Task: estimate the hybrid DFT (HSE06) result for Mg2TeSe (I-42d).
Answer: calculated direct band gap 3.27 eV and calculated band-gap energy (incl. SOC) 3.08 eV

Q: What does HSE06+D3 give for orthorhombic copper gallium tin sulfide (CuGaSnS4) (Imma)?
A: The calculated direct band gap is 1.74 eV, the calculated band-gap energy (incl. SOC) is 1.58 eV, the mass density is 4.85 g/cc and the energy relative to competing phases is 29 meV/atom.

Q: What does hybrid DFT (HSE06) give for cubic beryllium oxide (BeO) (Pm-3n)?
A: The calculated direct band gap is 7.08 eV.
When BeO (P63mc) is measured, the band gap is 10.6 eV.

Q: What does hybrid DFT (HSE06) give for monoclinic silver zinc fluoride (Ag3ZnF6) (P2_1/c)?
A: The calculated direct band gap is 1.65 eV.

Task: estimate the hybrid DFT (HSE06) result for monoclinic BaTeO3 (P2_1/m).
Answer: calculated direct band gap 3.89 eV, mass density 5.50 g/cc and energy relative to competing phases -28 meV/atom
As measured, it has a smallest direct gap of 3.8 eV (powder, diffuse reflectance).

Task: estimate the hybrid DFT (HSE06) result for HgC4N2H14Cl4 (P21/c).
Answer: calculated direct band gap 3.48 eV and calculated band-gap energy (incl. SOC) 3.37 eV

Task: estimate the hybrid DFT (HSE06) result for monoclinic potassium zinc oxide (K2Zn3O4) (C2/c).
Answer: calculated direct band gap 3.06 eV, mass density 4.22 g/cc and energy relative to competing phases -18 meV/atom

Task: estimate the HSE06+D3 result for rhombohedral sodium titanium bromide (Na2TiBr6) (R-3).
Answer: calculated direct band gap 2.63 eV, calculated band-gap energy (incl. SOC) 2.52 eV, mass density 3.90 g/cc and energy relative to competing phases 14 meV/atom

Q: What does hybrid DFT (HSE06) give for monoclinic BiAsO4 (P2_1/c)?
A: The calculated direct band gap is 4.95 eV and the calculated band-gap energy (incl. SOC) is 4.31 eV.

Task: estimate the hybrid DFT (HSE06) result for tetragonal rubidium magnesium tin telluride (Rb2MgSnTe4) (I-42m).
Answer: calculated direct band gap 1.99 eV and calculated band-gap energy (incl. SOC) 1.57 eV

Q: What does hybrid DFT (HSE06) give for tetragonal TlInSe2?
A: The calculated direct band gap is 1.24 eV, the calculated band-gap energy (incl. SOC) is 1.04 eV, the mass density is 6.80 g/cc and the energy relative to competing phases is -49 meV/atom.
Measurements on it find a smallest direct gap of 1.36 eV (TlSe type, single crystal, forbidden direct transition fit, optical absorption), a band gap of 1.22 eV (single crystal, 300 K, indirect) and a density of 7.18 g/cm³ (tetragonal, single crystal, 293 K).

Q: What does hybrid DFT (HSE06) give for tetragonal SrAg2GeSe4 (I-4)?
A: The calculated direct band gap is 1.74 eV, the calculated band-gap energy (incl. SOC) is 1.61 eV, the mass density is 4.88 g/cc and the energy relative to competing phases is 86 meV/atom.